Simulation summary

LuTlPI [R3m], -2.4% biaxial strain in the (0001) plane; HSE06@PBE; calculated smallest valence-to-conduction band gap at the same k-point 3.186 eV
SnGe2Si3N8 [Pm, #6]; DFT-PBEsol; calculated smallest valence-to-conduction band gap at the same k-point 2.447 eV
SiGeO4 [Cmmm], on the lattice of TiGeO4; DFT-HSE06; calculated smallest valence-to-conduction band gap at the same k-point 2.894 eV
ilmenite-type lithium metaarsenate; DFT-r2SCAN; calculated smallest valence-to-conduction band gap at the same k-point 4.504 eV
Ti3Sr2BaO9 [P-3m1, #164]; DFT-PBE; calculated smallest valence-to-conduction band gap at the same k-point 2.098 eV
CLYC (caesium lithium yttrium chloride), +2% [110] uniaxial strain, lateral dimensions fixed; DFT-HSE06; calculated smallest valence-to-conduction band gap at the same k-point 6.368 eV; vs measured: unstrained Cs2LiYCl6 (Fm-3m): band gap = 7.5 eV (estimate from optical spectroscopy)
Ga6In2Se5S3 [P3m1, #156], ε_biax = -0.75% in the (0001) plane; HSE06@PBE; calculated smallest valence-to-conduction band gap at the same k-point 1.602 eV
Cd2SeTe [R3m, #160], ε_biax = +1.2% in the (0001) plane; HSEsol; calculated smallest valence-to-conduction band gap at the same k-point 0.883 eV
matlockite-type SrFBr [P4/nmm, #129]; LDA (VWN); calculated smallest valence-to-conduction band gap at the same k-point 4.925 eV
CdCaAsI [Pmm2, #25], uniaxial strain ε = +3% along [001]; HSE06@PBE; calculated smallest valence-to-conduction band gap at the same k-point 2.004 eV
BiSb3Se4Te2 [Pm, #6]; HSE06@PBE; calculated smallest valence-to-conduction band gap at the same k-point 0.589 eV
InSc5N6 [P-3m1, #164]; DFT-PBE; calculated smallest valence-to-conduction band gap at the same k-point 1.237 eV
TiZrSn2O6 [R3m, #160]; PBE0; calculated smallest valence-to-conduction band gap at the same k-point 3.995 eV
Zn4SiGe3N8 [P1, #1]; B3LYP; calculated smallest valence-to-conduction band gap at the same k-point 3.557 eV
GaIn2BiS6 [R3, #146]; HSE06@PBE; calculated smallest valence-to-conduction band gap at the same k-point 2.120 eV
lithium metaborate [P21/c, #14], P = 4 GPa; PW91; calculated smallest valence-to-conduction band gap at the same k-point 6.042 eV; vs measured: LiBO2 (P21/c) at ambient pressure: optical gap = 7.56 eV (vacuum-UV transmission cutoff)
GaBN2 [Pmm2, #25]; DFT-r2SCAN; calculated smallest valence-to-conduction band gap at the same k-point 2.687 eV
Hf2BiKO6 [Amm2, #38], ε_biax = +0.75% in the (100) plane; DFT-PBE; calculated smallest valence-to-conduction band gap at the same k-point 3.956 eV
In3ScO6 [R3], on the lattice of In3AlO6; mBJ; calculated smallest valence-to-conduction band gap at the same k-point 4.419 eV
BaSb2O6 [P-31m]; DFT (LDA); calculated smallest valence-to-conduction band gap at the same k-point 3.112 eV
LiC [I41/acd, #142]; GLLB-SC; calculated smallest valence-to-conduction band gap at the same k-point 5.762 eV
6H-ZnS [P63mc], -4.5% uniaxial strain along [0001], other dimensions held; HSE06@PBE; calculated smallest valence-to-conduction band gap at the same k-point 3.253 eV; vs measured: unstrained ZnS (6H, P63mc): band gap = 3.84 eV
PtCs2C2 [P-3m1, #164]; GW (G₀W₀@PBEsol); calculated smallest valence-to-conduction band gap at the same k-point 1.736 eV
Bi2SrBa3O9 [P-3m1, #164]; DFT-PBEsol; calculated smallest valence-to-conduction band gap at the same k-point 0.407 eV
SiGe [C2/m, #12], ε_biax = -0.75% in the (100) plane; DFT-PBE; calculated smallest valence-to-conduction band gap at the same k-point 0.699 eV
Sc4S3Se3, sheet; DFT-HSE06; calculated smallest valence-to-conduction band gap at the same k-point 2.542 eV
Zn2SiGeN4 [Pc, #7], ε_biax = -1% in the (001) plane; mBJ; calculated smallest valence-to-conduction band gap at the same k-point 4.038 eV
wurtzite magnesium telluride; GW (G₀W₀@LDA); calculated smallest valence-to-conduction band gap at the same k-point 3.424 eV; vs measured: band gap = 3.49 eV (β, wurtzite, direct)
β-indium(II) selenide; DFT (LDA); calculated smallest valence-to-conduction band gap at the same k-point 0.213 eV; vs measured: band gap = 1.27 eV (300 K, optical absorption)
AlBN2 [R32]; LAK; calculated smallest valence-to-conduction band gap at the same k-point 2.347 eV
B1 magnesium monoxide, P = 6 GPa; GW (G₀W₀@PBE); calculated smallest valence-to-conduction band gap at the same k-point 7.764 eV; vs measured: MgO (magnesia, Fm-3m) at ambient pressure: band gap = 7.8 eV
Pb3Hf2TiO9 [P4/mmm], at 4 GPa; MS2; calculated smallest valence-to-conduction band gap at the same k-point 1.947 eV